DFT results

* CsCr3O8 (P-3m1): r2SCAN+U largest atomic moment 2.28 μB, magnetisation 0.00 T, lead of parallel spins over the best other order -11 meV per magnetic atom
* CoMnO2 (Fd-3m): r2SCAN+U largest atomic moment 4.22 μB, magnetisation 0.00 T
* Cu2Sb-type MnAlGe (P4/nmm): r²SCAN largest atomic moment 2.56 μB, magnetisation 0.62 T, size of the spin polarisation at Fermi level 45 %, lead of parallel spins over the best other order 24.4 meV per magnetic atom [measured: ordered moment = 1.4 μB (powder, for Mn, neutron diffraction), saturation magnetisation = 0.36 T]
* Rb3NiO2(O2)2 (C2/c): r2SCAN+U largest atomic moment 0.78 μB, magnetisation 0.17 T, lead of parallel spins over the best other order 2 meV per magnetic atom
* MnCr2Se4 (C2/m): r²SCAN largest atomic moment 4.30 μB, magnetisation 0.00 T, lead of parallel spins over the best other order -8 meV per magnetic atom
* Rb2LiCoF6 (Fm-3m): r²SCAN largest atomic moment 3.08 μB, magnetisation 0.00 T, lead of parallel spins over the best other order -2 meV per magnetic atom
* KBaMn4P4 (P4/mmm): r²SCAN largest atomic moment 3.56 μB, magnetisation 0.00 T, size of the spin polarisation at Fermi level 0.0 %, lead of parallel spins over the best other order -400 meV per magnetic atom
* ThMnC (P42/mmc): GGA-PBE largest atomic moment 2.21 μB, magnetisation 0.00 T, size of the spin polarisation at Fermi level 0.0 %, lead of parallel spins over the best other order -43 meV per magnetic atom
* AcMnGe (P63/mmc): r²SCAN largest atomic moment 3.90 μB, magnetisation 0.00 T, size of the spin polarisation at Fermi level 0.0 %, lead of parallel spins over the best other order -70 meV per magnetic atom
* tetragonal RbCrF3 perovskite: r²SCAN largest atomic moment 3.08 μB, magnetisation 0.00 T, lead of parallel spins over the best other order -7 meV per magnetic atom
* Cr2MoO6 (P42/mnm): GGA-PBE largest atomic moment 2.13 μB, magnetisation 0.00 T, lead of parallel spins over the best other order -47 meV per magnetic atom
* Ba2CoH5 (I4mm): r²SCAN largest atomic moment 0.57 μB, magnetisation 0.00 T, size of the spin polarisation at Fermi level 0.0 %, lead of parallel spins over the best other order -18 meV per magnetic atom
* ThMn2Cu2 (I4/mmm): r²SCAN largest atomic moment 3.92 μB, magnetisation 0.00 T, size of the spin polarisation at Fermi level 0.0 %, lead of parallel spins over the best other order -55.4 meV per magnetic atom
* IrF6 (Im-3m): GGA-PBE largest atomic moment 1.18 μB, magnetisation 0.00 T, lead of parallel spins over the best other order -1 meV per magnetic atom
* TiFeAs (P-62m): r2SCAN+rVV10 largest atomic moment 2.16 μB, magnetisation 0.00 T, size of the spin polarisation at Fermi level 0.0 %, lead of parallel spins over the best other order -81 meV per magnetic atom
* RbEuHf2O6 (P-31m): r²SCAN (remark: the magnetic order is undecided) largest atomic moment 5.95 μB, magnetisation 0.36 T, lead of parallel spins over the best other order 0.0 meV per magnetic atom